{"formula": "L12 Cu3Au", "sg": "No. 221", "expt.": "bulk modulus = 152 GPa", "xc": "RPBE", "bulk modulus [GPa]": 125}
{"formula": "HoIr2", "sg": "Fd-3m", "expt.": "volume = 17.60 Å³/atom (diffraction)", "xc": "PET-OMat (a learned potential that was trained on PBE), at its own relaxed structure and not DFT's", "volume [Å³ per atom]": 18}
{"formula": "Cd12Ge17B8O58", "sg": "P-4", "expt.": "volume = 11.02 Å³/atom (293 K, diffraction)", "xc": "PBE", "volume [Å³ per atom]": 12}
{"formula": "beta-K2SO4-type thallous selenate", "expt.": "formation enthalpy = -151 kcal/mol (298 K)", "xc": "HSE06", "remark": "it relaxed far from the starting structure", "formation energy [eV per atom]": -0.8}